DFT results

C$_5$H$_6$N$_2$O$_5$ [No. 2] by r²SCAN+D3(BJ)-ATM (remark: doubtful) -> conduction-band effective mass 6.57 m₀
TiBiF$_6$ [No. 148], uniaxial [0001] strain of +1.5%, laterally clamped by PBEsol+DMFT -> maximum dynamically screened moment of a d shell in the paramagnetic state 0.976 μB, max. instantaneous d moment 1.203 μB
ordered MgW$_{0.5}$Mo$_{0.5}$ [No. 99] by MACE-MPA-0 (machine-learned potential) -> G$_H$ 42.87 GPa, polycrystalline Young's modulus (Hill) 112.3 GPa, second-order elastic constant C$_{11}$ 201.6 GPa, second-order elastic constant C$_{12}$ 85.21 GPa, second-order elastic constant C$_{13}$ 60.65 GPa, second-order elastic constant C$_{33}$ 114.9 GPa
ZnMgSrSi$_2$ [No. 131] by r2SCAN meta-GGA -> bulk modulus B$_0$ 62 GPa
Cs2LiRhF6 [P-3m1], -1% uniaxial strain along [11-20] by r2SCAN meta-GGA -> volume 17.0 Å^3/atom
ZnHg3Te4 [P-43m] by BEEF-vdW -> volume 36.1 Å^3/atom
CuCo$_2$CrN [No. 123] by SevenNet-l3i5 (machine-learned potential) -> G$_H$ 77.31 GPa, polycrystalline Young's modulus (Hill) 208.6 GPa, second-order elastic constant C$_{11}$ 386.3 GPa, second-order elastic constant C$_{12}$ 168.4 GPa, second-order elastic constant C$_{13}$ 122.5 GPa, second-order elastic constant C$_{33}$ 476.4 GPa
SnNiMn [No. 194] by MACE-MPA-0 (machine-learned potential) -> lowest zone-centre optic mode frequency (negative when imaginary) 48.28 cm-1
Ni$_3$Ru$_4$Rh [No. 10] by vdW-DF3-opt2 -> volume 12.6 Å^3/atom
BaPbSn2O6 [Amm2] by r2SCAN meta-GGA (remark: doubtful) -> directionally averaged hole effective mass (harmonic mean) 1.292 m₀
Ru$_6$Sc$_2$C [No. 225] by r2SCAN meta-GGA -> reflectance at 589 nm 61.51 %, RI at 589 nm 3.283, k (589 nm) 3.972, RI at 193 nm 1.425, k (193 nm) 2.213
In$_3$N$_2$Sb [No. 157], ε_[0001] = -1%, uniaxial by r2SCAN meta-GGA -> average transverse strain 0.300 %
ZnIrF6 [R-3] by SevenNet-0 (machine-learned potential) -> lowest zone-centre optic mode frequency (negative when imaginary) 110.6 cm-1
trizinc dinitride [No. 69] by DFT (PBEsol) (remark: doubtful: it relaxed to a cell whose proportions differ from the given one's by over 8%) -> volume 11.5 Å^3/atom
ZnAuI3 [C2/m] by r²SCAN+rVV10 (remark: doubtful: the cell's symmetry or starting geometry may have kept it from a lower structure) -> median optical transition energy 5.295 eV
ZnHgMgSe$_3$ [No. 44] by HLE17 -> conduction-band effective mass 0.16 m₀
sodium chromate(VI) [No. 148] by DFT-LDA -> volume 14.0 Å^3/atom; vs measured: Na2CrO4 (Cmcm): volume = 13.84 Å³/atom (diffraction)
rhombohedral lanthanum iron oxide, uniaxial [11$\bar{2}$0] strain of +2%, laterally clamped by DFT-LDA -> max. atomic spin moment m$_s$ 3.560 μB; vs measured: unstrained LaFeO3 (orthorhombic perovskite, Pnma): ordered moment = 4.6 μB (for Fe)
RuNiCo [No. 156] by r2SCAN meta-GGA -> net magnetization 0.92 μB/atom
Pt$_3$Rb$_2$S$_4$ [No. 69], (001) biaxial strain, ε = -1% by r2SCAN meta-GGA -> directionally averaged hole effective mass (harmonic mean) 1.057 m₀
SnMg$_3$Si$_2$O$_8$ [No. 12], (100) biaxial strain, ε = +1% by DD-RSH-CAM -> computed band-gap energy 4.40 eV
YBaLiICl$_5$ [No. 1] by SCAN -> conduction-band effective mass 1.96 m₀
Ti10TaNb [C2/m], +1.2% biaxial strain in the (001) plane by r2SCAN meta-GGA -> distance from tantalum to the furthest atom in its first coordination sphere 2.926 angstrom, ε$_⊥$ (normal to the (001) plane) -2.034 %
TiCr$_2$NiO$_6$ [No. 146] by r²SCAN-L (remark: doubtful: it includes the strain energy of another functional's geometry) -> ΔE$_f$ -2.31 eV per atom
Au4AgSn [Cmmm] by HSE06 hybrid DFT -> volume 18.5 Å^3/atom
Ni$_5$Cd [No. 189] by DFT (PBEsol) -> ΔE$_f$ 0.11 eV per atom
1T-moly disulfide, under 2 GPa by DFT-LDA -> DOS near E$_F$ (about ±0.2 eV) 0.420 states/eV per atom, average electron speed at the Fermi level 3.952 10⁵ m/s
SnCdTe$_2$ [No. 123], at the lattice parameters of PbSnTe$_2$ by DFT-LDA -> second-order elastic constant C$_{13}$ 11.29 GPa, second-order elastic constant C$_{33}$ 70.44 GPa, second-order elastic constant C$_{44}$ 15.88 GPa, polycrystalline Poisson's ratio ν (Hill average) 0.228, longitudinal sound velocity v$_l$ (polycrystalline) 3.048 km/s, transverse acoustic velocity v$_T$ in polycrystalline form 1.810 km/s
CoRu$_2$Mo [No. 63] by MACE-MPA-0 (machine-learned potential) -> volume 13.5 Å^3/atom
C$_4$H$_4$O$_2$ [No. 4], under 0.5 GPa by r²SCAN+D3(BJ) -> volume 9.4 Å^3/atom; vs measured: C4H4O2 (P21) at ambient pressure: volume = 10.37 Å³/atom (118 K, diffraction)
Sr3LaRuZnO8 [Amm2] by r2SCAN meta-GGA -> max. atomic spin moment m$_s$ 2.011 μB
CoIrLu$_2$ [No. 123] by revTPSS -> computed band-gap energy 0.00 eV